Formula & Symmetry & Case & Functional & Remark & Result & lab value \\
\hline
Hf3ZrO8 & Amm2 & -1% uniaxial strain along [001] & DFT-r2SCAN & - & lattice constant a 3.576 Å; lattice parameter b 7.149 Å; unit-cell parameter c 10.27 Å; density 9.547 g/cc; average nearest-neighbor distance 2.060 Å; shortest Zr–X distance (X in the first shell) 2.073 Å & - \\
rhombohedral V6Mn7Ga13 & R-3m & - & DFT-PBE & - & lattice constant a 12.69 Å; unit-cell parameter c 7.856 Å & - \\
Ba2AlTaO6 & P4/mmm & +2% biaxial strain in the (001) plane & DFT-PBEsol & - & lattice constant a 4.082 Å; unit-cell parameter c 7.882 Å; density 7.316 g/cc; average nearest-neighbor distance 2.144 Å; shortest Al–X distance (X in the first shell) 1.982 Å; longest center-to-vertex distance in the Al coordination polyhedron 2.041 Å & - \\
orthorhombic Au2PbP2 & Cmcm & +1.5% (001) biaxial strain & DFT-PBEsol & - & lattice constant a 3.280 Å; lattice parameter b 11.56 Å; unit-cell parameter c 11.11 Å; density 10.45 g/cc; average nearest-neighbor distance 2.406 Å; shortest Pb–X distance (X in the first shell) 2.915 Å & Au2PbP2 (Cmcm): a = 3.236, b = 11.371, c = 11.218 Å (X-ray diffraction, on the paper's own axes) \\
hexagonal WReS4 & P-6m2 & at 4 GPa & rev-vdW-DF2 & - & lattice constant a 3.122 Å; unit-cell parameter c 11.80 Å; density 8.305 g/cc; average nearest-neighbor distance 2.402 Å; shortest Re–X distance (X in the first shell) 2.401 Å; longest center-to-vertex distance in the Re coordination polyhedron 2.401 Å & - \\
TaVN2 & P3m1 & at 1.5 GPa & DFT-PBEsol & - & lattice constant a 3.051 Å; unit-cell parameter c 5.724 Å; density 9.354 g/cc; average nearest-neighbor distance 1.891 Å; shortest Ta–X distance (X in the first shell) 1.991 Å; longest center-to-vertex distance in the Ta coordination polyhedron 2.102 Å & - \\
Pb2FeBiO6 & Fm-3m & at 7.5 GPa & DFT-PBEsol & not the ground state & lattice constant a 8.000 Å; density 10.06 g/cc; average nearest-neighbor distance 2.069 Å; shortest Bi–X distance (X in the first shell) 2.163 Å; longest center-to-vertex distance in the Bi coordination polyhedron 2.163 Å; volume change -4.941 % & - \\
trigonal Mn2NCl & P3m1 & - & DFT-PBE & - & lattice constant a 3.173 Å; unit-cell parameter c 6.115 Å; density 4.962 g/cc; average nearest-neighbor distance 1.997 Å; shortest Cl–X distance (X in the first shell) 2.446 Å; longest center-to-vertex distance in the Cl coordination polyhedron 2.485 Å & - \\
tetragonal Ga2AlPAs2 & I-4m2 & +3% (001) biaxial strain & DFT-PBE & - & lattice constant a 4.125 Å; unit-cell parameter c 16.52 Å; density 4.103 g/cc; average nearest-neighbor distance 2.468 Å; shortest P–X distance (X in the first shell) 2.444 Å; longest center-to-vertex distance in the P coordination polyhedron 2.444 Å & - \\
triclinic Mg4Sn2SiGeN8 & P1 & - & DFT-PBEsol & - & lattice constant a 5.545 Å; lattice parameter b 5.565 Å; unit-cell parameter c 6.747 Å; density 4.532 g/cc; average nearest-neighbor distance 1.925 Å & - \\
orthorhombic HoNi2Zn & Pnma & - & DFT-PBE & - & lattice constant a 6.969 Å; lattice parameter b 6.459 Å; unit-cell parameter c 5.658 Å & - \\
orthorhombic K2TlInO2Se2 & Pmm2 & - & DFT-PBEsol & - & lattice constant a 3.614 Å; lattice parameter b 4.241 Å; unit-cell parameter c 27.46 Å; density 4.635 g/cc; average nearest-neighbor distance 2.385 Å; shortest Se–X distance (X in the first shell) 2.582 Å & - \\
rhombohedral InGaO3 & R3c & +0.8% strain applied along the [11-20] axis & DFT-PBEsol & - & lattice constant a 5.259 Å; unit-cell parameter c 13.77 Å; density 6.984 g/cc; average nearest-neighbor distance 1.979 Å; shortest Ga–X distance (X in the first shell) 1.943 Å; longest center-to-vertex distance in the Ga coordination polyhedron 2.113 Å & - \\
hexagonal Pd4GeSi & P-6 & - & DFT-PBEsol & - & lattice constant a 6.564 Å; unit-cell parameter c 6.917 Å; density 10.16 g/cc; average nearest-neighbor distance 2.478 Å & - \\
monoclinic CdSnO2 & Pm & - & rev-vdW-DF2 & - & lattice constant a 3.814 Å; lattice parameter b 3.659 Å; unit-cell parameter c 5.297 Å; density 6.079 g/cc; average nearest-neighbor distance 2.141 Å; angle β between the conventional lattice vectors a and c 103.5 deg & - \\
cubic KSrLaWO6 & F-43m & - & DFT-PBE & - & lattice constant a 8.605 Å; density 5.686 g/cc; average nearest-neighbor distance 2.204 Å & - \\
rhombohedral Ni4GeSi3 & R3 & -2.4% (0001) biaxial strain & DFT-r2SCAN & - & lattice constant a 6.208 Å; unit-cell parameter c 8.114 Å; density 7.205 g/cc; average nearest-neighbor distance 2.331 Å; shortest Ge–X distance (X in the first shell) 2.422 Å; longest center-to-vertex distance in the Ge coordination polyhedron 2.456 Å & - \\
hexagonal MoGeC2 & P63mc & at 6 GPa & DFT-PBE & - & lattice constant a 3.171 Å; unit-cell parameter c 11.31 Å; density 6.494 g/cc; average nearest-neighbor distance 1.989 Å; Ge-site bond length averaged over the 4 nearest neighbours 1.973 Å & - \\
orthorhombic Ni2GaAs & Pmc21 & -2% (001) biaxial strain & DFT-PBEsol & - & lattice constant a 3.450 Å; lattice parameter b 5.566 Å; unit-cell parameter c 5.415 Å; density 8.368 g/cc; average nearest-neighbor distance 2.329 Å; shortest Ga–X distance (X in the first shell) 2.360 Å & - \\
monoclinic SnSi5Ge6 & C2 & - & DFT-PBEsol & - & lattice constant a 12.61 Å; lattice parameter b 5.643 Å; unit-cell parameter c 7.982 Å; density 4.284 g/cc; average nearest-neighbor distance 2.419 Å; angle β between the conventional lattice vectors a and c 108.4 deg & - \\
tetragonal Sr2TiNbO6 & P4/mmm & -1% (001) biaxial strain & DFT-PBE & - & lattice constant a 3.967 Å; unit-cell parameter c 8.053 Å; density 5.398 g/cc; average nearest-neighbor distance 2.139 Å; shortest Nb–X distance (X in the first shell) 1.984 Å; longest center-to-vertex distance in the Nb coordination polyhedron 2.021 Å & - \\
orthorhombic MgPtTiO4 & Imma & -1% strain applied along the [001] axis & DFT-PBEsol & - & lattice constant a 5.722 Å; lattice parameter b 5.930 Å; unit-cell parameter c 9.750 Å; density 6.652 g/cc; average nearest-neighbor distance 1.990 Å; shortest Mg–X distance (X in the first shell) 1.995 Å & - \\
Mg2CdZn2O5 & Cm & R3m order with 40% unlike pairs & DFT-PBE & - & lattice constant a 5.752 Å; lattice parameter b 3.321 Å; unit-cell parameter c 13.91 Å; density 4.691 g/cc; average nearest-neighbor distance 2.008 Å & - \\
monoclinic CdZnSe2 & Cm & -2.4% (001) biaxial strain & DFT-PBEsol & - & lattice constant a 14.93 Å; lattice parameter b 4.029 Å; unit-cell parameter c 7.291 Å; density 5.660 g/cc; average nearest-neighbor distance 2.478 Å; shortest Se–X distance (X in the first shell) 2.429 Å & - \\
tetragonal WMoO6 & P4mm & at 1.5 GPa & DFT-PBE & - & lattice constant a 5.323 Å; unit-cell parameter c 4.020 Å; density 5.478 g/cc; average nearest-neighbor distance 1.821 Å; longest center-to-vertex distance in the W coordination polyhedron 1.909 Å; volume change -1.420 % & - \\
orthorhombic CdZn6O7 & Imm2 & +1.6% (010) biaxial strain & DFT-PBEsol & - & lattice constant a 3.313 Å; lattice parameter b 22.67 Å; unit-cell parameter c 4.686 Å; density 5.818 g/cc; average nearest-neighbor distance 1.995 Å; shortest O–X distance (X in the first shell) 1.968 Å & - \\
trigonal GaAl2 & P-3m1 & -1.5% strain applied along the [0001] axis & DFT-PBE & - & lattice constant a 2.906 Å; unit-cell parameter c 6.976 Å; density 4.027 g/cc; average nearest-neighbor distance 2.853 Å; mean ε_trans 0.479 % & - \\
hexagonal NbTaP2 & P-6m2 & - & DFT-PBE & - & lattice constant a 3.325 Å; unit-cell parameter c 6.677 Å; density 8.721 g/cc; average nearest-neighbor distance 2.544 Å; shortest Ta–X distance (X in the first shell) 2.544 Å; longest center-to-vertex distance in the Ta coordination polyhedron 2.544 Å & - \\
trigonal HfZrTiN3 & P3m1 & -1.2% (0001) biaxial strain & DFT-r2SCAN & - & lattice constant a 3.120 Å; unit-cell parameter c 7.770 Å; density 9.117 g/cc; average nearest-neighbor distance 2.193 Å; shortest N–X distance (X in the first shell) 2.138 Å; longest center-to-vertex distance in the N coordination polyhedron 2.297 Å & - \\
monoclinic LiBi8InTe14 & P2/m & -1.5% strain applied along the [010] axis & PBE+D3(BJ) & - & lattice constant a 7.558 Å; lattice parameter b 4.310 Å; unit-cell parameter c 23.62 Å; density 7.727 g/cc; average nearest-neighbor distance 3.037 Å; shortest Bi–X distance (X in the first shell) 3.010 Å & - \\
trigonal GaAlP2 & P3m1 & - & DFT-PBE & - & lattice constant a 3.884 Å; unit-cell parameter c 6.389 Å; density 3.157 g/cc; average nearest-neighbor distance 2.381 Å; shortest Al–X distance (X in the first shell) 2.378 Å; longest center-to-vertex distance in the Al coordination polyhedron 2.392 Å & - \\
AuCu3-type LuGa3 & - & - & DFT-PBE & - & lattice constant a 4.219 Å; density 8.492 g/cc; average nearest-neighbor distance 2.983 Å & a = 4.169 Å (diffraction) \\